LDA run on orthorhombic MnCaAsBr (space group Pmm2) (remark: not the ground state) finished: calculated band gap = 0.00 eV
PBE run on rhombohedral perovskite NbKO3, +1% [11-20] uniaxial strain finished: atomic volume = 13.4 Å³ per atom [expt.: unstrained NbKO3 (P4mm): volume 12.98 Å³/atom (diffraction)]
PBE+D3 run on tetragonal LaNaS2 (space group I41/amd), initially I41/amd (remark: doubtful: it includes the strain energy of another functional's geometry) finished: formation enthalpy = -2.00 eV per atom
optB88-vdW run on orthorhombic Re2V2TaSc (space group Imm2) finished: electronic DOS in a window of about ±0.2 eV centered on the Fermi energy = 0.481 states/eV per atom
PBE run on NbZr2O6 (space group Immm) finished: electronic DOS in a window of about ±0.2 eV centered on the Fermi energy = 0.658 states/eV per atom
PBEsol run on CdGa5 (space group P-6m2) finished: formation enthalpy = 0.04 eV per atom
PET-OMat-S (machine-learned potential) run on hexagonal-diamond Ge (space group P63/mmc), -1% biaxial strain in the (0001) plane finished: atomic volume = 23.5 Å³ per atom [expt.: unstrained Ge (Fd-3m): volume 22.64 Å³/atom (298 K, diffraction)]
PBE run on CuSn (space group P63/mmc), on the lattice of AuSn finished: electronic DOS in a window of about ±0.2 eV centered on the Fermi energy = 0.428 states/eV per atom, ⟨v_F⟩ = 9.873 10⁵ m/s
PBE run on rhombohedral ordered In0.25Ga0.5Al0.25P (space group R3m) finished: volumetric mass density = 3.786 g/cc, average nearest-neighbour interatomic distance = 2.402 Å, a = 3.971 Å, c = 39.03 Å, mean bond length between the P site and its 4 nearest neighbours = 2.436 Å
MACE-MPA-0 (machine-learned potential) run on monoclinic Zr2HfN3 (space group P2/m) finished: formation enthalpy = -1.77 eV per atom
PBE run on tetragonal SnZrBa2O6 (space group P4/mmm) finished: atomic volume = 14.9 Å³ per atom
SevenNet-0 (machine-learned potential) run on Ru2PtCuAl2 (space group P4mm) (remark: not the ground state) finished: atomic volume = 13.6 Å³ per atom
PBE run on monoclinic PtNbS2Se2 (space group P2/m), in the VPtS2Se2 lattice finished: calculated band gap = 0.00 eV
PBE run on Hf3ZrO8 (space group P-4m2) finished: calculated E_g (direct) = 4.360 eV
PBE run on rhombohedral HgSr2B2O6 (space group R-3m) finished: calculated band gap = 1.18 eV
HSE06@PBE run on SnGe3Se4 (space group Pm) finished: calculated band gap = 1.07 eV
r²SCAN run on Zr2CSn MAX phase, +0.8% [11-20] uniaxial strain finished: c = 14.60 Å, volumetric mass density = 7.157 g/cc, average nearest-neighbour interatomic distance = 2.509 Å, d_min(Zr–first shell) = 2.311 Å, longest Zr–X distance (X = first-shell neighbor) = 2.322 Å, avg. transverse strain ε_T = -0.193 % [expt.: unstrained Zr2CSn (211 MAX phase, P63/mmc): density 7.16 g/cm³ (theoretical density from lattice parameters); unstrained Zr2CSn (P63/mmc): a = 3.36, c = 14.6 Å]
PBEsol run on WTe2, 2D slab, ε_biax = -1% in plane finished: work function φ = 4.35 eV
PBE+D3 run on MgZnTe2 (space group P3m1) finished: calculated E_g (direct) = 1.457 eV
PBE0@PBE run on PbCl2-type BaI2 finished: calculated E_g (direct) = 5.210 eV
PBE run on hexagonal TiC (space group P63/mmc) finished: electronic DOS in a window of about ±0.2 eV centered on the Fermi energy = 0.131 states/eV per atom
PBEsol run on HgAlO2 (space group R-3m) finished: electronic DOS in a window of about ±0.2 eV centered on the Fermi energy = 0.378 states/eV per atom, ⟨v_F⟩ = 3.620 10⁵ m/s
PBEsol run on monoclinic ZrK4CO6 (space group C2), in the K4TiCO6 lattice finished: average nearest-neighbour interatomic distance = 1.917 Å, mean bond length between the Zr site and its 3 nearest neighbours = 1.937 Å
HSE06 run on Ge2Bi2S5, 2D slab finished: ionization energy = 6.14 eV